At the HSE06@PBE level, a sheet of InTe (R3m) (3 layers) shows a computed energy gap of 1.15 eV. When InTe (P63/mmc) is measured, the band gap is 1.8 eV (film, 2 layers, scanning tunnelling spectroscopy). At the HSE level, a sheet of Ge3H (with Br for the outermost H) shows a computed energy gap of 0.97 eV. At the HSE06@PBE level, a sheet of Sn3Se2S4 (P-1) (1 layer) shows a computed energy gap of 1.98 eV. At the HSE06@PBE level, tetragonal HfO2(100) surface (10.8 Å slab) shows a computed energy gap of 5.49 eV. Experimentally, bulk HfO2 (phase not stated) has a band gap of 5.65 eV (300 K). According to LAK, Cd4Te3S (P-43m) has a computed energy gap of 1.04 eV. According to DFT-LDA, cubic PtSc2Li (Fm-3m) has a computed energy gap of 0.00 eV. According to HSE06@PBE, rhombohedral Ca2NF(11-20) surface (R-3m) (5.3 Å slab) has a computed energy gap of 1.23 eV. At the HSE06@PBE level, 3R-MoSe2 shows a computed energy gap of 1.15 eV. In experiments on MoSe2 (3-layer polytype, R3m), the optical gap is 1.4 eV (nanostructure, 2 layers, 4 K, photoluminescence).